Task: estimate the LDA result for the (101̄0) facet of hcp Y (9.3 Å film) (remark: doubtful: it includes the strain energy of another functional's geometry).
Answer: surface energy 1.09 J/m²

Task: estimate the BLYP result for the (112̄0) facet of NbTaN [P3m1] (6.2 Å film).
Answer: work function 2.89 eV

Task: estimate the PET-MAD-S 1.6 (machine-learned potential) result for Br substituting for Cl in zinc-blende CuCl [F-43m] (1 in 16).
Answer: substitution energy 0.28 eV

Q: What does r2SCAN give for the (112̄0) facet of GeSiCSn [P3m1] (7.5 Å film)?
A: The ionization potential is 4.73 eV.

Q: What does PET-OMAD-S+D3(BJ) (machine-learned potential) give for substitutional Ge on the In site (site 2 of 5) in In₅PAs₄ [Cm] (1 in 15)?
A: The substitution energy is 0.57 eV.

Q: What does r²SCAN+D3(BJ) give for Sn4S7Se [P3m1]?
A: The computed widest gap near the Fermi level is 0.971 eV and the computed gap between filled and empty levels is 0.971 eV.

In the lab, AlLi5O4 (Pmmn) shows a volume of 9.35 Å³/atom (diffraction).
Q: What does r2SCAN give for beta-AlLi₅O₄?
A: The volume is 9.1 Å³ per atom.

Q: What does LDA give for the (010) facet of CrLi₂O₃ [Cc] (8.4 Å film)?
A: The electron affinity is 4.92 eV.

Experimentally, TiO2 (rutile, P42/mnm) has a mean surface energy of 2.2 J/m² (calorimetry).
Q: What does SevenNet-l3i5 (machine-learned potential) give for the (001) facet of alpha-PbO2-type TiO₂ (7.3 Å film)?
A: The surface energy is 1.06 J/m².

Task: estimate the r²SCAN+rVV10 result for a sheet of GeBiSbTe4 [R3m] (1 layer) (remark: doubtful).
Answer: electron affinity 4.16 eV

Task: estimate the rSCAN result for Ag (remark: doubtful).
Answer: density of states within about 0.4 eV of the Fermi level 0.255 states/eV per atom

Task: estimate the bond-order (force field) result for Cd₄TeSe₃ [P6₃mc].
Answer: volume 29.1 Å³ per atom

Q: What does PBE give for the (110) surface of CsCl-type RuSi [Pm-3m] (12.5 Å film)?
A: The mean distance to the nearest neighbour is 2.490 Å, the distance between the film's outermost nuclei is 10.45 Å and the shortest distance between two atoms is 2.434 Å.

In the lab, HfC (Fm-3m) shows a work function of 3.4 eV.
Task: estimate the PBE result for the (001) facet of B1 HfC (9.3 Å film).
Answer: work function 4.00 eV

Experiment gives GaP (cubic, F-43m) an electron affinity of 4 eV.
Task: estimate the LDA result for the (101̄0) facet of wurtzite GaP (13.2 Å film).
Answer: electron affinity 4.18 eV

Task: estimate the PBEsol result for the (010) facet of ZnNiS₄ [P2₁/c] (8.6 Å film).
Answer: computed band gap 0.00 eV

Task: estimate the RPBE result for δ′-NbN.
Answer: density of states within about 0.4 eV of the Fermi level 0.209 states/eV per atom

Task: estimate the LDA result for In₄TeSeS₂ [Pm] (remark: doubtful: the gap is so narrow that the bands may be inverted).
Answer: hole mass (harmonic mean over directions) 0.198 m_e

Q: What does PBE give for the neutral Ga vacancy (site 1 of 3) in AlGaAs₂ [P3m1] (36-atom cell, from the pure elements) (remark: doubtful)?
A: The formation energy is 3.28 eV.

Task: estimate the LDA result for Mg3Al2Cd2 [Cm].
Answer: density 4.338 g/cm³, mean distance to the nearest neighbour 2.939 Å, lattice constant a 9.659 Å, lattice constant b 3.069 Å, lattice constant c 9.110 Å and β of the conventional cell 94.36 °

Task: estimate the mBJ result for the neutral Rb vacancy in MgRbBO₃ [P6₃/mmc] (36-atom cell) (remark: doubtful: the moment doesn't fit the electron count, so bands are partly filled on this k-mesh).
Answer: computed widest gap near the Fermi level 6.150 eV and computed gap between filled and empty levels 0.000 eV

Q: What does r²SCAN+rVV10 give for Ti2Co2SbAs [P-4m2]?
A: The energy of mixing from TiCoSb and TiCoAs in the F-43m structure is 35.26 meV/atom.

Task: estimate the PBE result for the (010) surface of Sb2SeTe2 [Cm] (8.4 Å film).
Answer: electron affinity 4.02 eV

Task: estimate the PBE result for the (100) facet of Zr₄Hf₂C₃N₃ [C2/m] (14.7 Å film).
Answer: surface energy 3.05 J/m²

Task: estimate the r2SCAN result for TaLaSr₂As₄ [C2/m].
Answer: density of states within about 0.2 eV of the Fermi level 0.150 states/eV per atom

Task: estimate the PBE result for the (001) facet of MoGe [P2₁3] (7.5 Å film).
Answer: work function 4.18 eV

Q: What does rev-vdW-DF2 give for a nanosheet of ZrHfS₂Te₂ [Pm] (1 layer) (remark: doubtful)?
A: The density of states within about 0.2 eV of the Fermi level is 0.203 states/eV per atom.

In the lab, undoped Si3N4 (amorphous) shows a band gap of 5.0 eV (stoichiometric).
Task: estimate the PBEsol result for the neutral Si vacancy in willemite-II Si₃N₄ [I4̄3d] (28-atom cell).
Answer: computed widest gap near the Fermi level 3.281 eV and computed gap between filled and empty levels 0.000 eV

Task: estimate the LDA result for the (100) facet of AlIn₂As₃ [I4̄m2] (8.5 Å film).
Answer: electron affinity 4.31 eV

Q: What does PBEsol give for the (010) surface of NiCu2 [Immm] (3.6 Å film)?
A: The work function is 4.82 eV.

As measured, InSe (P63/mmc) has a band gap of 1.34 eV (as the energy of the lowest free exciton, at 17 K, by optical absorption, on a single crystal).
Q: What does HSE06+D3(BJ)-ATM give for beta-InSe?
A: The computed band gap is 1.15 eV.

Q: What does GLLB-SC give for SiSn [F4̄3m]?
A: The computed smallest direct gap is 1.000 eV.